Calculated properties

Cu2 O2 Sr1 (space group #141), +1.6% biaxial strain in the (001) plane by PBE -> calculated smallest valence-to-conduction band gap at the same k-point 1.781 eV [experiment: unstrained Cu2 O2 Sr1 (I41/amd): band gap = 3.3 eV]
ordered GeS0.5Se0.5 (space group #160) by LDA -> V/N 20.1 A^3/atom
Hf1 O2 (space group #137) by HSE06@PBE -> calculated bandgap energy 6.40 eV [experiment: Hf1 O2 (amorphous): band gap = 5.7 eV (electron energy loss spectroscopy)]
Br3 K6 N1 (space group #225) by PET-MAD-S 1.6 (machine-learned potential) -> lowest optical-branch frequency at the BZ center (negative for an imaginary mode) -60.75 cm-1
As2 Be1 Te1 Y2 (space group #187) by PBEsol -> D_calc 4.484 g/cm³, average nearest-neighbor distance 2.492 Å, lattice parameter along the a axis 4.328 Å, c 10.60 Å, average Y-site bond length (3 nearest neighbors) 2.778 Å
Ba3 Se6 W1 (space group #225) by vdW-DF -> calculated bandgap energy 0.00 eV
Hf1 Nb2 O8 Zr1 (space group #38), +2% biaxial strain in the (001) plane, other dimensions held by PBEsol (remark: doubtful: the average over energy may be far from the value at the Fermi level itself, and can even change the other way) -> density of electronic states g(E) within roughly 0.4 eV on either side of the Fermi level 0.557 states/eV per atom
Fe1 Ni5 (space group #164) by WC -> density of electronic states g(E) within roughly 0.2 eV on either side of the Fermi level 1.377 states/eV per atom, spin polarisation in the vicinity of the Fermi level -74.92 %, maximum spin magnetic moment on a single atom 2.620 μ_B